Calculated properties

formula; space group; system; method; remark; result; lab value
BaSrHfTiO6; Pmm2; -; B3LYP; -; computed Eg (direct) 4.535 eV; -
CaPbTi₂O₆; Pmm2; -; optB88-vdW; doubtful: it includes the strain energy of another functional's geometry; enthalpy of formation -3.04 eV/atom; -
MgHfSc₂; Pmm2; at 8 GPa; PBEsol; -; "lattice constant a 3.015 Å; b 4.861 Å; c-axis length 5.496 Å; ρ_calc 6.033 g cm⁻³; average nearest-neighbour interatomic distance 3.004 Å"; -
HAlSe₂; Pnma; -; HSE06@PBE; -; computed Eg (direct) 3.033 eV; -
In3GaN4; Pm; +1.6% uniaxial strain along [010], other dimensions held; PBEsol; doubtful: the gap is so narrow that the bands may be crossed or inverted; computed Eg (direct) 0.031 eV; -
CsTlIF₂; Imm2; -; PET-MAD-S 1.6 (machine-learned potential); -; lowest zone-center optical phonon frequency (negative if imaginary) -28.80 1/cm; -
monoclinic HfO₂; -; -; HSE06@PBE; -; computed Eg (direct) 5.990 eV; smallest direct gap = 5.61 eV (monoclinic, powder, 300 K, diffuse reflectance)
B31 NiSi; -; +1% biaxial strain in the (001) plane; PBEsol; -; cell volume per atom 12.0 Å³/atom; unstrained NiSi (Pnma): volume = 12.10 Å³/atom (diffraction)
ScAl₃N₄; Pm; -; PBE; -; enthalpy of formation -1.46 eV/atom; -
Zr4PtZn; C2/m; -; PBEsol; -; "shortest Zr–X distance (X in the first shell) 2.856 Å; longest Zr–neighbour distance in the first coordination sphere 3.723 Å"; -
HfW₂N₃; P3̄m1; -; r²SCAN; -; electronic density of states near the Fermi level (within about 0.4 eV) 0.499 states/eV per atom; -
NbRe₂; I4/mmm; -; PBE; -; bulk modulus 293 GPa; -
NaCuH₂S₂; Pccm; +0.5% biaxial strain in the (010) plane; PBE; -; cell volume per atom 17.2 Å³/atom; -
InAlAsSb; R3m; -; WC; -; cell volume per atom 28.6 Å³/atom; -
VNbSe₄; P6̄m2; -1.6% biaxial strain in the (0001) plane; PBE+D3(BJ); -; "lattice constant a 3.310 Å; c-axis length 12.46 Å; ρ_calc 6.457 g cm⁻³; average nearest-neighbour interatomic distance 2.528 Å; shortest Nb–X distance (X in the first shell) 2.571 Å; longest Nb–neighbour distance in the first coordination sphere 2.571 Å"; -
cubic BaZrO₃; -; started as Pm-3m; PBE; -; bulk modulus 149 GPa; -
Zn₂SnSiO₆; R3; +1% biaxial strain in the (11-20) plane; LDA; -; computed VBM–CBM gap 2.06 eV; -
SnHfO₄; P4̄2₁m; -1.5% uniaxial strain along [110]; r²SCAN; -; cell volume per atom 12.2 Å³/atom; -
Cr4OS3I4; Pmm2; -; r²SCAN; -; computed VBM–CBM gap 0.42 eV; -
Mo₃C₂; P6₃/mmc; on the lattice of Ti3C2; r²SCAN; -; electronic density of states near the Fermi level (within about 0.2 eV) 0.586 states/eV per atom; -
Ni₂AsBr; P6̄m2; at 15 GPa; WC; -; "electronic density of states near the Fermi level (within about 0.2 eV) 0.494 states/eV per atom; avg. Fermi velocity vF 4.261 10⁵ m/s"; -
MoSeTe; -; sheet; AM05; without LO-TO splitting; top zone-centre optical mode 320 1/cm; -
Ca₂ZrPtO₆; C2/m; -; PBE; -; cell volume per atom 12.4 Å³/atom; -
BaSr₂MgGe₂O₈; P3̄m1; -; SevenNet-0+D3(BJ) (machine-learned potential); -; "G_VRH 53.15 GPa; modulus of elasticity (Hill average) 134.4 GPa; C11 155.4 GPa; C12 59.50 GPa; C13 48.38 GPa; C33 245.3 GPa"; -